Crystal & Space group & Case & Theory & Remark & Result & expt. \\
\hline
Ag1 Ca1 Pd1 Zn1 & R3m, no. 160 & (112̄0) face, 4.4 Å film & DFT-r2SCAN & - & density of states within about 0.2 eV of the Fermi energy 0.363 states/eV per atom & - \\
Zr5Ru & P4/mmm & neutral Zr vacancy (site 1 of 3), 24-atom cell & DFT-r2SCAN & - & mean outward NN displacement Δr around the defect -0.023 Å; maximum change in position of a host atom 0.062 Å & - \\
S1 Se2 Sr6 Te3 & Cm, no. 8 & - & DFT (LDA) & doubtful & m_e* 0.36 m0 & - \\
Pb1 S1 Se1 Ta1 & C2/m, no. 12 & - & MACE-MPA-0 (machine-learned potential) & - & Hill shear modulus 18.31 GPa; Young's modulus E in the Hill approximation 49.94 GPa; maximum phonon frequency at Γ (simulation cell) 330.4 cm-1; ΔH_mix relative to TaPbSe₂ (P63/mmc) and TaPbS₂ (P63/mmc) 3.684 meV/atom; ν_VRH 0.364; polycrystalline P-wave velocity 3.123 km s⁻¹ & - \\
cubic double perovskite Ba₂YNbO₆ & - & (110) face, 5.9 Å film & HSE06@PBE & - & ionization potential (IP) 6.16 eV & - \\
Au1 Ba2 In1 O4 & P4/mmm, no. 123 & Hg_Au, 1 in 4 & DFT-r2SCAN & - & calculated maximum bandgap in the neighbourhood of the Fermi energy 0.848 eV; calculated energy gap between occupied and unoccupied states 0.000 eV & - \\
Co1 Ru1 Si2 Zr2 & C2/m, no. 12 & - & DFT-HSE06 & doubtful: it includes the strain energy of another functional's geometry & ΔH_mix relative to ZrCoSi (Cmcm) and ZrRuSi (Cmcm) -11.21 meV/atom & - \\
Al1 Mn2 Ti1 & P4/mmm, no. 123 & Ti_Al[0], 32-atom cell & DFT-r2SCAN & doubtful & density of states within about 0.4 eV of the Fermi energy 0.638 states/eV per atom; spin polarization P close to the Fermi level -36.95 %; cell spin magnetic moment 27.01 μB; maximum local spin moment 2.618 μB & - \\
Ga1 La2 Pd1 & P4/mmm, no. 123 & (110) face, 7.7 Å film & DFT-HSE06 & doubtful & density of states within about 0.2 eV of the Fermi energy 0.696 states/eV per atom & - \\
metacinnabar (HgS) & - & Cl_S, 3.7% Cl & DFT-r2SCAN & - & cell parameter a 5.951 Å; average nearest-neighbor distance at the 4-coordinate dopant site 2.913 Å; relative change in volume per atom 1.137 % & - \\
MnCoCdSi & P4mm & - & DFT (LDA) & - & density of states within about 0.2 eV of the Fermi energy 0.404 states/eV per atom; mean magnitude of the group velocity on the Fermi surface 4.035 10⁵ m/s; spin polarization P close to the Fermi level 2.21 %; maximum local spin moment 2.283 μB & - \\
Au3 Ba1 Si1 & I4mm, no. 107 & (100) face, 9.3 Å film & TM & - & density of states within about 0.2 eV of the Fermi energy 0.533 states/eV per atom & - \\
Co3 In12 Ni1 & Amm2, no. 38 & - & DFT-r2SCAN & - & ΔH_mix relative to CoIn₃ (P42/mnm) and NiIn₃ (P42/mnm) 0.698 meV/atom & - \\
Bi1 Mg2 O4 & I4₁/amd, no. 141 & - & optPBE-vdW & - & density of states within about 0.4 eV of the Fermi energy 0.284 states/eV per atom & - \\
Al1 Cu6 & R3̄m, no. 166 & (112̄0) face, 6.5 Å film & DFT-PBEsol & doubtful & density of states within about 0.2 eV of the Fermi energy 0.210 states/eV per atom & - \\
I1 O1 Rb3 & P6₃/mmc, no. 194 & - & r2SCAN+D4 & - & volume per atom 36.0 Å^3/atom & - \\
Ge7 Si3 Sn2 & Cm, no. 8 & - & DFT-HSE06 & - & calculated energy gap between occupied and unoccupied states 0.101 eV & - \\
ordered W₀.₂₅Mo₀.₇₅S₁.₅Se₀.₅ & Imm2, no. 44 & V_S[0] (site 2 of 3), 24-atom cell & HISS & - & calculated maximum bandgap in the neighbourhood of the Fermi energy 0.902 eV; calculated energy gap between occupied and unoccupied states 0.902 eV & - \\
Au1 In1 Pd1 Y1 & F4̄3m, no. 216 & (110) face, 9.6 Å film & SevenNet-0 (machine-learned potential) & - & surface energy γ 0.71 J/m^2 & - \\
TiMo2S3Se3 & Cm & sheet, 2 layers & HSE06+D3 & - & energy of cleavage 0.36 J/m^2 & - \\
Mg1 O6 Ti3 & R3̄, no. 148 & - & DFT-HSE06 & - & ΔE_f -3.01 eV/atom & - \\
K2Pb2Ge2O7 & P-3 & neutral O vacancy (4-fold site), 26-atom cell & DFT (LDA) & - & calculated maximum bandgap in the neighbourhood of the Fermi energy 1.942 eV; calculated energy gap between occupied and unoccupied states 1.942 eV & - \\
Ge4 S3 Sn2 Te3 & Pm, no. 6 & - & DFT-r2SCAN & - & m_e* 0.17 m0 & - \\
Ba3 O3 S4 V2 & P6₃, no. 173 & - & DFT-PBEsol & - & cell parameter a 10.04 Å; unit cell dimension c 5.867 Å & a = 10.166, c = 5.931 Å (293 K, diffraction) \\
Ba1 In2 Pt1 Rh1 & P4/nmm, no. 129 & (100) face, 9.3 Å film & r2SCAN+SOC & - & work function Φ 3.54 eV & - \\
As2 B5 In1 N4 & Cm, no. 8 & - & SG4 & - & calculated energy gap between occupied and unoccupied states 0.000 eV & - \\
La1 Pt3 Sb1 & I4mm, no. 107 & - & PET-OMat-S (machine-learned potential) & - & volume per atom 21.4 Å^3/atom & - \\
Cr1 Ni5 & P4/mmm, no. 123 & - & MEAM (force field) & - & elastic stiffness c44 117.3 GPa; ν_VRH 0.307; polycrystalline P-wave velocity 5.847 km s⁻¹; speed of sound (shear waves, polycrystal) 3.087 km s⁻¹; θ_D from the mean sound velocity 460.7 K & - \\
Mo6 V1 W5 & Immm, no. 71 & - & DFT-PBEsol & - & lowest Γ-point phonon frequency excluding acoustic modes (imaginary reported as negative) 121.8 cm-1 & - \\
Cu1 Ir1 Sc2 & P4/mmm, no. 123 & V_Sc[0], 32-atom cell & DFT-r2SCAN & - & mean outward NN displacement Δr around the defect 0.082 Å; maximum change in position of a host atom 0.184 Å & - \\
Au1 Co2 Te4 & I4₁/amd, no. 141 & Se_Te, 1 in 16 & HISS & - & density of states within about 0.4 eV of the Fermi energy 0.244 states/eV per atom & - \\
zinc-blende MgSe & F4̄3m, no. 216 & Sn_Mg, 1 in 27 & DFT-HSE06 & - & energy of substitution 3.06 eV & - \\